First-principles data

crystal  symmetry  system  functional  remark  cell volume per atom [A^3/atom]  experiment
CdLiCsO2  P3m1, #156  -  MACE-MPA-0 (machine-learned potential)  -  17.5  -
Heusler Ru2VSi  -  pressure: 5 GPa  DFT-HSE06  not the ground state  12.5  -
Mo5Ti  Cmmm, #65  -  SevenNet-l3i5 (machine-learned potential)  -  15.9  -
ordered ZnS0.75Se0.25  I4/mmm, #139  -  DFT-r2SCAN  -  16.9  -
Br3F  Cmc2_1, #36  -  rVV10  -  27.2  -
InNiPtSc  I-4m2, #119  -  r²SCAN+rVV10  -  16.2  -
Zn3AgAl2  Pm  -  DFT-r2SCAN  doubtful: it relaxed to a cell whose proportions differ from the given one's by over 8%  15.7  -
Al3PAs2  I4/mmm  -  MACE-MPA-0 (machine-learned potential)  -  17.6  -
MnAl  Pm-3m  -1.6% biaxial strain in the (110) plane  DFT-HSE06  -  14.5  -
AlGaScN3  Imm2, #44  -  DFT-r2SCAN  -  9.7  -
IrAgZn4Si2  P-6m2  -  vdW-DF-cx  -  15.4  -
Sr2InTaO6  C2/m  -  PET-OMAD-S (machine-learned potential)  -  13.3  volume 13.61 Å³/atom (diffraction)
ordered Hf0.5Ti0.5C  Pmmn, #59  -  r²SCAN+SOC  -  11.3  -
SrAuNaSe2  P2/c, #13  -  MACE-MPA-0 (machine-learned potential)  -  28.2  -
Al8CuRuW2  P312, #149  -  DFT-r2SCAN  -  14.6  -
3C-AlN  -  (001) biaxial strain, ε = +2%  SevenNet-l3i5 (machine-learned potential)  -  10.8  unstrained AlN (P63mc): volume 10.43 Å³/atom (diffraction)
TiV2Ru  F-43m  -  AM05  -  13.5  -
CuNiCaSi  P-6m2, #187  -  DFT-PBEsol  -  16.9  -
dhcp Pd  -  -  DFT-r2SCAN  -  14.9  Pd (Fm-3m): volume 14.75 Å³/atom (diffraction)
AgBiW2O8  I-4  -  DFT-r2SCAN  -  13.5  -
Na2SnF6  P-31m  -  SG4  -  14.1  -
PdTl2Br6  Fm-3m  -  r²SCAN+SOC  -  30.3  -
ordered HgS0.25Te0.75  Cm, #8  -  Stillinger-Weber (force field)  -  31.3  -
CuSrLiF6  P312, #149  -  DFT-PBEsol  -  13.1  -